{"compound": "Nb2CN", "space_group": "C2/m, monoclinic", "system": "[100] axis strained uniaxially by +1.5%", "method": "r²SCAN", "mean density of states in a window of roughly ±0.4 eV centred on E_F [states/eV per atom]": 0.336, "energy relative to the unstrained structure [meV atom⁻¹]": 3.605, "uniaxial normal stress (compression negative) [GPa]": 6.981}
{"compound": "ordered Sc0.25Al0.75N", "space_group": "Pm-3m, cubic", "method": "PBEsol", "harmonic average of the effective mass of holes over crystal directions [m_e]": 0.423}
{"compound": "NbZrPb2O6", "space_group": "R3m, rhombohedral", "method": "PBEsol", "cell volume per atom [Å^3/atom]": 14}
{"compound": "PtCu2", "space_group": "P-3m1", "system": "+1% biaxial strain in the (0001) plane", "method": "PET-MAD-S 1.6 (machine-learned potential)", "remark": "without LO-TO splitting", "highest Γ-point phonon frequency [cm^-1]": 243}
{"compound": "ordered Hf0.8Ti0.2Si", "space_group": "Immm, orthorhombic", "method": "PET-OMat-S (machine-learned potential)", "formation enthalpy [eV per atom]": -0.5}
{"compound": "GeSiC2", "space_group": "P3m1", "system": "+2.4% biaxial strain in the (11-20) plane", "method": "GFN1-xTB (tight binding)", "theoretical energy band gap [eV]": 2.6}
{"compound": "ordered Hf0.5Ti0.5O2", "space_group": "Pmmm, orthorhombic", "system": "[001], [100] shear strain component = +2.25%", "method": "r²SCAN", "energy relative to the unstrained structure [meV atom⁻¹]": 1.991, "shear stress [GPa]": 2.466}
{"compound": "ZnAu2SiS4", "space_group": "I-42m, tetragonal", "system": "under 6 GPa", "method": "r²SCAN", "a [Å]": 5.142, "length of lattice vector c [Å]": 11.59, "ρ_calc [g/cm3]": 6.674, "average nearest-neighbor distance ⟨d_NN⟩ [Å]": 2.225, "d_min(Zn–first shell) [Å]": 2.298, "maximum first-shell Zn–neighbour separation r_max [Å]": 2.298}
{"compound": "WReS3Se", "space_group": "P3m1, trigonal", "method": "PBE+D3(BJ)", "Fermi-level density of states [states/eV per atom]": 0.336, "maximum site-projected spin moment [μB]": 0.360}
{"compound": "HfZrSi2O8", "space_group": "Cmm2", "method": "PBE", "cell volume per atom [Å^3/atom]": 10}
{"compound": "ordered AlP0.5Sb0.5", "space_group": "R3m, rhombohedral", "system": "uniaxial strain ∥ [0001]: -3%, transverse dimensions constant", "method": "PBE", "CBM effective mass [m_e]": 0.16}
{"compound": "alpha-Ta5Si3", "space_group": "I4/mcm, tetragonal", "method": "PBE", "formation enthalpy [eV per atom]": -0.6, "experiment": "formation enthalpy = -76 kcal/mol (298 K)"}
{"compound": "HfSiC2", "space_group": "P6_3mc, hexagonal", "method": "PBE", "formation enthalpy [eV per atom]": -0.1}
{"compound": "VInSr2O6", "space_group": "Fm-3m, cubic", "system": "[110], [001] shear strain component = +2.25%", "method": "r²SCAN", "remark": "doubtful", "CBM effective mass [m_e]": 2.30}
{"compound": "cubic PbCsBr3", "system": "(001) plane strained biaxially by -0.75%", "method": "GW (G0W0 from PBE)", "theoretical energy band gap [eV]": 2.1}
{"compound": "GeSi3O8", "space_group": "C2/m", "method": "PBEsol", "d_min(O–first shell) [Å]": 1.762, "maximum first-shell O–neighbour separation r_max [Å]": 1.900}
{"compound": "Ti2ZrGeO8", "space_group": "P-1, triclinic", "method": "PBE", "ρ_calc [g/cm3]": 4.855, "average nearest-neighbor distance ⟨d_NN⟩ [Å]": 1.952, "a [Å]": 4.677, "lattice constant b [Å]": 5.553, "length of lattice vector c [Å]": 5.568, "average of the 6 shortest interatomic distances from the Ge site [Å]": 1.941}
{"compound": "AgCuO", "space_group": "Cmme", "method": "PBEsol", "a [Å]": 5.931, "ρ_calc [g/cm3]": 7.086, "average nearest-neighbor distance ⟨d_NN⟩ [Å]": 1.907, "d_min(O–first shell) [Å]": 1.810, "maximum first-shell O–neighbour separation r_max [Å]": 1.810}
{"compound": "full-Heusler SnMnNi2", "system": "(111) plane strained biaxially by -0.8%", "method": "LDA", "cell volume per atom [Å^3/atom]": 13, "experiment": "unstrained SnMnNi2 (Fm-3m): volume = 13.91 Å³/atom (diffraction)"}
{"compound": "Ta2Nb2AsP3", "space_group": "C2", "system": "+2% uniaxial strain along [100], other dimensions held", "method": "r²SCAN", "remark": "doubtful", "mean density of states in a window of roughly ±0.2 eV centred on E_F [states/eV per atom]": 0.095}
{"compound": "WNbGe2Si2", "space_group": "Cm, monoclinic", "system": "(001) plane strained biaxially by -1%", "method": "PBE+SOC", "mean density of states in a window of roughly ±0.2 eV centred on E_F [states/eV per atom]": 0.277}
{"compound": "BN", "system": "sheet, -1.2% uniaxial strain along a shortest lattice vector", "method": "LDA", "valence band maximum below the vacuum level [eV]": 6.1}
{"compound": "In2GaAlS6", "space_group": "R3", "system": "R3 order with 100% unlike pairs", "method": "r2SCAN+rVV10", "remark": "doubtful: it includes the strain energy of another functional's geometry", "total energy with respect to the R3 configuration with 75% unlike-atom pairs [meV atom⁻¹]": 0.382}
{"compound": "Sn2OF2", "space_group": "C2/m, monoclinic", "system": "[001] axis strained uniaxially by -2.25%", "method": "rev-vdW-DF2", "cell volume per atom [Å^3/atom]": 19, "experiment": "unstrained Sn2OF2 (C2/m): volume = 18.87 Å³/atom (diffraction)"}